Computed values

## SrIrH7 (P21/m)
r2SCAN+rVV10 results
ΔEf: -0.4 eV/atom

## beta-Sb2O3
DFT (r2SCAN) results
volume: 17 Å³/atom
measured: volume = 16.56 Å³/atom (diffraction)

## LiAs4O6Br (C2/m)
hybrid DFT (HSE06) results
calculated energy band gap: 4.2 eV

## Ac2La4B2N7 (C2/m), wavelength: 633, thickness: 10
r2SCAN+rVV10 results
smallest principal plasma frequency ħω_p: 0.50 eV
transparency bandwidth above the lowest plasmon energy: 0.29 eV
R(633 nm): 24 %
localised surface plasmon Q factor (−ε1/ε2) for 633 nm light: 0.00
CIELAB L*: 57
a* (redness/greenness): 0.00

## SnCoF6 (R-3)
r2SCAN+U results
ΔEf: -2.6 eV/atom

## Y2Bi4O9 (C222)
hybrid DFT (HSE06) results
ΔEf: -1.9 eV/atom

## HgNaI (Cmcm)
r2SCAN+rVV10 results
smallest principal plasma frequency ħω_p: 0.01 eV
solar absorptance of a flat surface: 68 %
localised surface plasmon Q factor (−ε1/ε2) for 633 nm light: 0.00
R(633 nm): 32 %
ΔR between polarizations at 633 nm: 16 points
visible light transmission (VLT) at 10 nm film thickness: 41 %

## SnTl2Ca (P4/mmm)
DFT (r2SCAN) results
calculated energy band gap: 0.0 eV